Calculated properties

Formula	Symmetry	Case	measured	Functional	Result
Co2 Ta1 Zn1	Fm3̄m	double counting: fixed, bands: r2scan, kelvin: 600	-	r2SCAN+DMFT at 600 K with a fixed double counting, paramagnetic	gap in the paramagnetic DMFT spectral function 0.0 eV; largest long-lived local moment along one axis in paramagnetic DMFT 0.30 μB; largest instantaneous local magnetic moment along one axis from DMFT 1.39 μB
In2 Se3	P3̄m1	-	In2 Se3 (alpha, layered rhombohedral (3R), R3m): band gap = 1.4 eV (photoluminescence)	HSE06	calculated band-gap energy 0.61 eV